{"formula": "GeC3", "sg": "P-4m2", "xc": "GFN1-xTB (tight binding)", "volume [Å³/atom]": 8.6}
{"formula": "Mo-Ru compound Mo2Ru3", "sg": "P-3m1, trigonal", "case": "at 10 GPa", "xc": "GGA-PBEsol", "volume [Å³/atom]": 13.8}
{"formula": "GaAlN2", "sg": "P3m1", "case": "+1.5% biaxial strain in the (10-10) plane", "xc": "GGA-PBEsol", "volume [Å³/atom]": 11.1}
{"formula": "Co2GeSi", "sg": "P21", "case": "-1.5% uniaxial strain along [100]", "xc": "MACE-MPA-0+D3(BJ) (machine-learned potential)", "volume [Å³/atom]": 11.1}
{"formula": "Mg-Bi compound Mg3Bi", "sg": "Pm-3m, cubic", "xc": "LDA", "volume [Å³/atom]": 23.1}
{"formula": "SrCd", "sg": "Pm-3m", "xc": "r²SCAN", "remark": "doubtful", "volume [Å³/atom]": 33.0, "measured": "volume 32.07 Å³/atom (diffraction)"}
{"formula": "BaYAgCuO5", "sg": "P4mm, tetragonal", "case": "+1% biaxial strain parallel to (001)", "xc": "GGA-PBE", "volume [Å³/atom]": 14.1}
{"formula": "Ca2MoWO8 (calcium molybdenum tungsten oxide)", "sg": "I-4, tetragonal", "xc": "PET-MAD-S 1.6 (machine-learned potential)", "volume [Å³/atom]": 13.0}
{"formula": "Li-Pd-Au compound Li2PdAu", "sg": "Fm-3m, cubic", "xc": "PET-OMat-S (machine-learned potential)", "volume [Å³/atom]": 14.1}
{"formula": "Fe-Pt-Pd-Ni compound Fe2PtPdNi8", "sg": "P2/m, monoclinic", "xc": "EAM (force field)", "volume [Å³/atom]": 11.5}
{"formula": "CdZnTe2 (cadmium zinc telluride)", "sg": "Pmn21, orthorhombic", "xc": "Stillinger-Weber (force field)", "volume [Å³/atom]": 31.0}
{"formula": "K2ScTa2O8 (potassium scandium tantalum oxide)", "sg": "P4/mmm, tetragonal", "xc": "GGA-PBE", "volume [Å³/atom]": 16.2}